{"formula": "Cs2MnCl4Br2", "sg": "I4/mmm", "xc": "WC", "remark": "doubtful: it includes the strain energy of another functional's geometry", "formation energy [eV per atom]": -1.7}
{"formula": "Ba2SrCaS4", "sg": "Cmmm", "xc": "GAM", "formation energy [eV per atom]": -1.8}
{"formula": "BaSr5O6", "sg": "C2/m", "xc": "HSE06", "formation energy [eV per atom]": -2.8}
{"formula": "Rb4ZnP2", "sg": "R-3m", "xc": "PBEsol", "formation energy [eV per atom]": -0.4}
{"formula": "NiRhCo8Pt", "sg": "Cm", "xc": "MACE-MPA-0 (machine-learned potential)", "formation energy [eV per atom]": 0.0}
{"formula": "TaPd9InGa", "sg": "I4/mmm", "xc": "r²SCAN", "formation energy [eV per atom]": -0.5}
{"formula": "LaAg2Zn2", "sg": "I4/mmm", "xc": "MACE-MPA-0 (machine-learned potential)", "formation energy [eV per atom]": -0.3}
{"formula": "La2NSeF", "sg": "C2/m", "xc": "r2SCAN+SOC", "remark": "doubtful: it includes the strain energy of another functional's geometry", "formation energy [eV per atom]": -2.7}
{"formula": "La3MnFeSb3O14", "sg": "R-3m", "xc": "r²SCAN", "formation energy [eV per atom]": -2.5}
{"formula": "ordered InAs0.8Sb0.2", "sg": "Imm2", "xc": "optB86b-vdW", "remark": "doubtful: it includes the strain energy of another functional's geometry", "formation energy [eV per atom]": -0.1}
{"formula": "NiSeS", "sg": "P213", "xc": "LDA", "remark": "doubtful: it includes the strain energy of another functional's geometry", "formation energy [eV per atom]": -0.3}
{"formula": "Mo2ReSe6", "sg": "Cm", "case": "sheet, 1 layer", "xc": "r2SCAN+SOC", "remark": "doubtful: it includes the strain energy of another functional's geometry", "formation energy [eV per atom]": -0.5}
{"formula": "MoRhCo2", "sg": "P3m1", "xc": "HSE06", "remark": "doubtful: it includes the strain energy of another functional's geometry", "formation energy [eV per atom]": 0.0}
{"formula": "Ca4Mn5CuNi2As8", "sg": "Fmm2", "xc": "PBEsol", "formation energy [eV per atom]": -0.5}
{"formula": "Pt8Zn4Si3Ge", "sg": "Cm", "xc": "MACE-MPA-0 (machine-learned potential)", "formation energy [eV per atom]": -0.6}
{"formula": "TiIrPt", "sg": "P6_3/mmc", "xc": "MACE-MPA-0 (machine-learned potential)", "formation energy [eV per atom]": -0.8}
{"formula": "AuSn2", "sg": "C2/c", "expt.": "AuSn2 (Pbca): formation enthalpy -42.61 kJ/mol, or -0.1472 eV/atom (solution calorimetry)", "xc": "HSE06", "remark": "doubtful: it includes the strain energy of another functional's geometry", "formation energy [eV per atom]": 0.0}
{"formula": "YAgSn2S4", "sg": "P2/m", "xc": "r²SCAN", "formation energy [eV per atom]": -0.9}
{"formula": "α-quartz germanium dioxide", "sg": "P3_121", "expt.": "formation enthalpy -550 kJ/mol (298 K, thermochemical tables)", "xc": "AM05", "remark": "doubtful: it includes the strain energy of another functional's geometry", "formation energy [eV per atom]": -1.4}
{"formula": "Sr2ScCuO6", "sg": "Fm-3m", "xc": "MS2", "remark": "doubtful: it includes the strain energy of another functional's geometry", "formation energy [eV per atom]": -2.1}
{"formula": "La2CoIn", "sg": "Cmcm", "xc": "vdW-DF2", "remark": "doubtful: it includes the strain energy of another functional's geometry", "formation energy [eV per atom]": -0.3}
{"formula": "TiTa2Se4", "sg": "C2/m", "xc": "PBEsol", "formation energy [eV per atom]": -0.9}
{"formula": "KNa2GaH6", "sg": "Fm-3m", "xc": "HSE06", "formation energy [eV per atom]": 0.0}
{"formula": "Hf2TeS3Cl4", "sg": "Cm", "xc": "MACE-MPA-0 (machine-learned potential)", "remark": "doubtful: it includes the strain energy of another functional's geometry", "formation energy [eV per atom]": -1.4}